Calculated properties

Q: What does r²SCAN give for the neutral chromium vacancy (site 1 of 4) in rhombohedral Cr4S3Se3 in R3 (30-atom simulation cell) (remark: doubtful: the moment doesn't fit the electron count, so bands are partly filled on this k-mesh)?
A: The M_tot per cell is 1.083 Bohr magnetons and the maximum atom-resolved spin moment is 2.991 Bohr magnetons.

Task: estimate the GGA-PBE result for a neutral silicon antisite on the niobium site in trigonal Be2YNbSi2 in P-3m1 (24-atom supercell, +2% in-plane biaxial strain, (0001)-oriented in the ordered crystal's frame, pure-element reservoirs) (remark: doubtful: it includes the strain energy of another functional's geometry).
Answer: E_f 3.30 eV

Task: estimate the GGA-PBE result for the neutral silicon vacancy (site 1 of 7) in triclinic SnSi7Ge8 in P1 (32-site supercell, all Δμ = 0 relative to the elemental phases) (remark: doubtful).
Answer: E_f 2.19 eV

Task: estimate the GGA-PBEsol result for the (100) surface of GeSiN2O in P21 (9.6 Å film).
Answer: electron affinity 3.99 eV

Q: What does PET-OMat-S (machine-learned potential) give for MgPbSSe in R3m?
A: The mean atomic volume is 23.8 Å³ per atom.

Task: estimate the r²SCAN result for hexagonal ScZn2Te3H (11-20) in P-6m2 (film 9.7 angstroms in thickness).
Answer: electron affinity 4.25 eV

Task: estimate the GGA-PBEsol result for a neutral bismuth antisite on the selenium site in rhombohedral NaBiSSe in R3m (28-site supercell, all Δμ = 0 relative to the elemental phases).
Answer: E_f 2.42 eV

Task: estimate the GGA-PBEsol result for monoclinic HfZrO4 (hafnium zirconate) in Pc.
Answer: shortest interatomic distance d_min 2.026 Å

Task: estimate the r²SCAN0 result for a phosphorus dopant on a sulfur site in monoclinic KLuS2 (potassium lutetium sulfide) in C2/m (biaxial ε∥ = -1.5% on (10-10), doping level 1/18).
Answer: calculated energy gap between occupied and unoccupied states 1.740 eV, M_tot per cell 1 Bohr magnetons and maximum atom-resolved spin moment 0.468 Bohr magnetons

Task: estimate the r²SCAN+rVV10 result for a two-dimensional (2D) nanosheet of monoclinic ZrSnSe4 in C2/m (4 layers thick).
Answer: near-Fermi-level density of states (DOS, window half-width ≈ 0.2 eV) 0.150 states/eV per atom

Q: What does GGA-PBEsol give for the (001) surface of TaNiB2 in Pnma (4.1 Å film)?
A: The surface energy σ is 3.27 J m-2.

Task: estimate the GGA-PBE result for the neutral aluminum vacancy in orthorhombic InAlAsSb in Pmm2 (32-atom simulation cell).
Answer: average outward breathing displacement of the defect's nearest neighbours -0.289 Å and max. displacement of host atoms 0.463 Å

Q: What does HSE06@PBE give for hexagonal HgCdS2 (10-10) in P63mc (film 10.8 angstroms in thickness)?
A: The valence band maximum below the vacuum level is 6.21 eV.

Task: estimate the GGA-PBE result for a chlorine dopant on an oxygen site in monoclinic Ge2N2O in Cm (1 in every 6 substituted).
Answer: calculated widest DOS gap near the Fermi level EF 2.322 eV and calculated energy gap between occupied and unoccupied states 0.000 eV

Q: What does GGA-PBE give for rhombohedral Pb2CGe in R3m?
A: The ΔEf is 0.99 eV atom⁻¹.

Task: estimate the HSEsol result for an aluminum dopant on a chromium site in a sheet of GeCrTe3 (dopant: Al, 16.7%).
Answer: calculated widest DOS gap near the Fermi level EF 1.132 eV, calculated energy gap between occupied and unoccupied states 1.132 eV, M_tot per cell 15 Bohr magnetons and maximum atom-resolved spin moment 3.364 Bohr magnetons

Q: What does GGA-PBE give for HfTiTaNbB8 in Pmmm (remark: doubtful: it includes the strain energy of another functional's geometry)?
A: The enthalpy of mixing ΔH_mix from the Pmmm end members Ti2TaNbB8 and Hf2TaNbB8 is 7.250 meV per atom.

Q: What does GGA-PBEsol give for the (11-20) facet of rhombohedral MgGeN2 (magnesium germanium nitride) in R3m (film 9.6 angstroms in thickness)?
A: The electron affinity is 4.15 eV.

Q: What does r²SCAN give for the neutral carbon vacancy in rhombohedral TaNbCN in R3m (28-atom simulation cell)?
A: The near-Fermi-level density of states (DOS, window half-width ≈ 0.4 eV) is 0.315 states/eV per atom.

Task: estimate the SevenNet-0 (machine-learned potential) result for rutile TiO2 in P42/mnm.
Answer: mean atomic volume 10.7 Å³ per atom
In the lab, TiO2 (P42/mnm) shows a volume of 10.41 Å³/atom (diffraction).

Task: estimate the GGA-PBE result for a hafnium dopant on a titanium site (site 1 of 3) in Ti5Al2C3 MAX phase (1 in every 20 substituted).
Answer: near-Fermi-level density of states (DOS, window half-width ≈ 0.4 eV) 0.337 states/eV per atom

Q: What does SevenNet-0+D3(BJ) (machine-learned potential) give for an oxygen dopant on a nitrogen site (site 3 of 6) in trigonal GaAlN2 in P3m1 (1 in every 24 substituted)?
A: The substitution energy is -1.90 eV.

Task: estimate the LDA result for millerite (nickel sulphide).
Answer: mean atomic volume 12.8 Å³ per atom
Experimentally, it has a volume of 14.02 Å³/atom (diffraction).

Task: estimate the optB86b-vdW result for orthorhombic TiGeSi (110) in F222 (film 4.2 angstroms in thickness) (remark: doubtful: it includes the strain energy of another functional's geometry).
Answer: surface energy σ 1.93 J m-2